formula; symmetry; system; theory; remark; result; experiment
SrAgP; P6_3/mmc; -; PET-OMAD-S (machine-learned potential); -; volume per atom 23 Å³ per atom; volume 23.09 Å³/atom (diffraction)
Rh2CoNi; C2/m; -; r2SCAN; -; calculated E_gap 0.0 eV; -
RbLi2Sb; R-3m; -; mBEEF; -; conduction-band effective mass 0.28 m₀; -
CaAcGaO4; I4mm; -; PBEsol; -; "softest optical mode frequency at q = 0 (negative if unstable) 76.92 1/cm; orientationally averaged electronic relative permittivity εr,∞ 4.449; isotropically averaged refractive index n(λ → ∞) 2.109; optical birefringence (extraordinary minus ordinary) 0.014"; -
SrMgO2; R-3m; -; PBEsol+D3(BJ); doubtful: it includes the strain energy of another functional's geometry; formation enthalpy -2.8 eV atom⁻¹; -
B2 PdAl; Pm-3m; +1.2% biaxial strain in the (001) plane; HSE06; "doubtful: the k-mesh, or the interpolation on it, may be too coarse; without LO-TO splitting"; highest optical phonon frequency at Γ 222 1/cm; -
I8BrCl3; P1; -0.75% biaxial strain in the (100) plane; r2SCAN+D3(BJ); -; "unit-cell edge length a 7.260 Å; lattice constant b 7.247 Å; c lattice constant 9.514 Å; density ρ 4.148 g/cc; average nearest-neighbour interatomic distance 2.660 Å; shortest I–neighbor distance in the first coordination shell 2.404 Å"; -
ZrSn2C3; Imm2; -; PBEsol; doubtful; "orientationally averaged electronic relative permittivity εr,∞ 11.59; average lattice thermal conductivity at 300 K 51.83 W/(m·K); mean κ_lat of the monoisotopic crystal at T = 300 K 66.10 W/(m·K); isotropically averaged refractive index n(λ → ∞) 3.404"; -
CsLaIn2Br6; R3; -; HSE06; without LO-TO splitting; highest optical phonon frequency at Γ 148 1/cm; -
NiWF6; R-3; -; HSE06; -; "density ρ 5.419 g/cc; average nearest-neighbour interatomic distance 1.970 Å; unit-cell edge length a 5.196 Å; c lattice constant 14.02 Å; avg. NN distance at the W site (6 neighbors) 1.964 Å"; -
NiAsTe; P3m1; -; LDA; -; volume per atom 19 Å³ per atom; -
LiBrF2; P6_3/mmc; -; r2SCAN; without LO-TO splitting; highest optical phonon frequency at Γ 527 1/cm; -
Lu2TeSeH2; P-6m2; 1 + 1 superlattice; PBEsol; doubtful; static dielectric constant ε0 16; -
Cd3ZnSe2Te2; R3m; -; LDA; without LO-TO splitting; highest optical phonon frequency at Γ 201 1/cm; -
ordered Si0.5Ge0.5; P2_1; -3% uniaxial strain along [100]; r2SCAN; -; "longest center-to-vertex distance in the Ge coordination polyhedron 2.468 Å; ⟨ε⊥⟩ 0.542 %"; -
GaAl2As2Sb; I-4m2; -; PBEsol; -; softest optical mode frequency at q = 0 (negative if unstable) 63.69 1/cm; -